DFT results

Sr4RhO6 (R-3c) | r²SCAN | local magnetic moment on Rh 0.52 μ_B [measured: ordered moment = 0.66 μB (for Rh, at 3 K, by neutron diffraction, on a polycrystal)]
Ba3Bi2O6 (P-1) | r²SCAN | electron DOS mass mde 5.1 m₀ | conduction-band effective DOS at 300 K 2.9e+20 per cm³ | energy separation to the next conduction band 0.04 eV | effective mass of holes 5.5 m₀ | hole density-of-states effective mass 5.5 m₀ | hole effective density of states (Nv) at 300 K 3.3e+20 per cm³